Calculated properties

Task: estimate the HSE result for BiSeCl [Pnma].
Answer: calculated band gap Eg 2.37 eV

Q: What does HSE give for the calcium copper nitride CaCuN [No. 139] (no spin)?
A: The calculated smallest direct band-gap energy Eg,dir is 1.67 eV and the density ρ is 3.99 g/cc.

Task: estimate the r²SCAN result for YMg2Ir3 intermetallic [No. 164].
Answer: E_form -0.47 eV/atom

Q: What does HSE give for the thallium zinc fluoride TlZnF3 [No. 221]?
A: The E_form is -2.21 eV/atom.

Task: estimate the r2SCAN+U result for the potassium barium cobalt fluoride KBaCoF6 [No. 166].
Answer: density ρ 4.64 g/cc and energy relative to competing phases -2 meV per atom

Task: estimate the DD-r2SCANH with spin-orbit coupling result for KAgPdF6 [P3m1].
Answer: calculated band gap Eg 4.66 eV

Q: What does r²SCAN give for the lanthanum nickel antimonide La10Ni2Sb5 [No. 38] (no spin)?
A: The atomic volume is 31.9 A^3/atom.

Q: What does HSEsol give for the silver copper indium telluride AgCuIn2Te4 [No. 82]?
A: The E_form is -0.39 eV/atom.

When Cs2SnCl6 (Fm-3m) is measured, the band gap is 3.9 eV (vacancy-ordered double perovskite).
Q: What does HSE give for vacancy-ordered double perovskite cesium hexachlorostannate(IV)?
A: The calculated band gap Eg is 4.04 eV.

Task: estimate the r2SCAN+U result for Li2NiIO6 [No. 1] (remark: the magnetic order is undecided).
Answer: largest atom-resolved magnetic moment 0.99 μ_B, net magnetization 0.11 T and energy gain of the FM state over the most stable alternative spin configuration 0.0 meV per magnetic atom

Task: estimate the r²SCAN result for the lithium chromium nitride Li2CrN2 [No. 164].
Answer: largest atom-resolved magnetic moment 2.03 μ_B, net magnetization 0.56 T, absolute DOS spin polarization at EF 100 % and energy gain of the FM state over the most stable alternative spin configuration 15 meV per magnetic atom

When Fe3Sn (P63/mmc) is measured, the volume is 13.98 Å³/atom (diffraction).
Task: estimate the r²SCAN result for Fe3Sn intermetallic [No. 221].
Answer: atomic volume 14.0 A^3/atom

Task: estimate the r2SCAN+rVV10 result for RaSrAt4 [No. 6].
Answer: atomic volume 49.7 A^3/atom

Task: estimate the r²SCAN result for CrCoSiP [P21].
Answer: density ρ 6.22 g/cc, cohesive energy 4.35 eV/atom and electronic DOS g(EF) 0.17 per eV per atom

Task: estimate the r²SCAN result for BaRh3Pb5 intermetallic [No. 191].
Answer: E_form -0.26 eV/atom

When TiS3 (P21/m) is measured, the band gap is 1.3 eV and the density is 3.25 g/cm³ (x-ray).
Task: estimate the HSE result for titanium trisulfide (TiS3) [No. 11].
Answer: calculated smallest direct band-gap energy Eg,dir 1.05 eV, density ρ 2.99 g/cc and energy relative to competing phases 1 meV per atom

Task: estimate the r²SCAN result for AcAu2 [P6/mmm].
Answer: magnetization M 0.00 Bohr magnetons per atom

Q: What does HSE give for the rubidium lanthanum fluoride Rb3LaF6 [No. 132]?
A: The calculated band gap Eg is 7.02 eV.

Measurements on K3Bi2(PO4)3 (C2/c) find a volume of 14.39 Å³/atom (293 K, diffraction).
Q: What does HSEsol give for K3Bi2(PO4)3 [No. 147]?
A: The atomic volume is 15.1 A^3/atom.

Q: What does r²SCAN give for the plutonium manganese hydride PuMnH8 [No. 118]?
A: The E_form is -0.17 eV/atom.

Task: estimate the r2SCAN+U result for FeVSb2O8 [No. 25].
Answer: atomic volume 11.1 A^3/atom

Task: estimate the r2SCAN+rVV10 result for the barium mercury fluoride BaHgF4 [No. 140].
Answer: atomic volume 17.4 A^3/atom

Experiment gives VSi2 (P6422) a volume of 12.82 Å³/atom (diffraction).
Task: estimate the PBEsol, at 300 K with vibrations result for C40 vanadium disilicide.
Answer: finite-temperature volume V at 300 K (DFT-PBEsol, vibrations included) 12.57 A^3/atom

Q: What does r²SCAN give for LuAP (LuAP)?
A: The B0 is 221 GPa.

Task: estimate the r²SCAN result for the bismuth oxide Bi4O7 [No. 2].
Answer: magnetization M 0.00 Bohr magnetons per atom

Task: estimate the r²SCAN result for ZrMnAs [P4/nmm].
Answer: magnetization M 0.80 Bohr magnetons per atom

Task: estimate the r²SCAN result for half-Heusler HfRhSb [F-43m].
Answer: density ρ 10.89 g/cc, energy relative to competing phases -299 meV per atom and cohesive energy 5.84 eV/atom

Task: estimate the r2SCAN+rVV10 result for the cesium scandium sulfide CsScS2 [No. 122].
Answer: density ρ 3.07 g/cc, energy relative to competing phases 137 meV per atom and cohesive energy 4.65 eV/atom

Q: What does r2SCAN+U give for Li10Fe5Cr7O26 [P1] (remark: the magnetic order is undecided)?
A: The magnetization M is 0.50 Bohr magnetons per atom.

Task: estimate the r2SCAN+D4 result for Hg4O2BrF [No. 7].
Answer: density ρ 9.48 g/cc and energy relative to competing phases 30 meV per atom

Q: What does r²SCAN give for Nb4B3C2 [No. 63]?
A: The density ρ is 7.42 g/cc, the energy relative to competing phases is -5 meV per atom, the cohesive energy is 7.38 eV/atom and the electronic DOS g(EF) is 0.18 per eV per atom.

Q: What does GGA-PBE give for the rubidium yttrium fluoride Rb3YF6 [No. 225]?
A: The density ρ is 3.33 g/cc, the energy relative to competing phases is 49 meV per atom and the cohesive energy is 4.62 eV/atom.